monoclinic magnesium titanium trioxide (C2/m) by DFT-PBEsol -> K0 121 GPa [experiment: MgTiO3 (R-3): bulk modulus = 161 GPa (single crystal, high-pressure single-crystal X-ray diffraction)]
BaAg2Pb2 (I4/mmm) by PET-OMAD-S (machine-learned potential) -> wavenumber of the lowest-lying optical phonon at the Brillouin zone centre (negative if imaginary) -32.09 1/cm